DFT results

Formula  Space group  Case  measured  Method  Remark  Result
orthorhombic ordered Ge0.25Si0.75O2  No. 71  -1.5% biaxial strain in the (010) plane  -  rigid-ion Morse (force field)  -  cell volume per atom 8.5 Å^3/atom
trigonal La3ScO6  No. 156  -  -  DFT (PBE)  doubtful  hole conductivity effective mass (directional harmonic mean) 4.275 m_e
Ni-diopside (CaNiSi2O6)  -  +2% uniaxial strain along [001]  unstrained CaNiSi2O6 (C2/c): volume = 10.88 Å³/atom (diffraction)  MACE-MPA-0 (machine-learned potential)  -  cell volume per atom 11.5 Å^3/atom
wurtzite indium(III) arsenide  -  -2% uniaxial strain along [1-100]  InAs (P63mc): highest zone-centre phonon = 217.2 cm⁻¹ (nanostructure, 78 K, Raman scattering)  PET-OMAD-S (machine-learned potential)  without LO-TO splitting  highest phonon wavenumber at q = 0 (without LO–TO splitting) 212 cm-1